With PET-OMat-S (machine-learned potential), we obtain for rhodochrosite (CMnO₃) ((0001) biaxial strain, ε = -2%) a volume of 10.6 Å³ per atom. Measurements on unstrained CMnO3 (R-3c) find a volume of 10.29 Å³/atom (295 K, diffraction). Calculations on 2H-SZn with rSCAN yield a volume of 19.5 Å³ per atom. As measured, it has a volume of 19.81 Å³/atom (diffraction).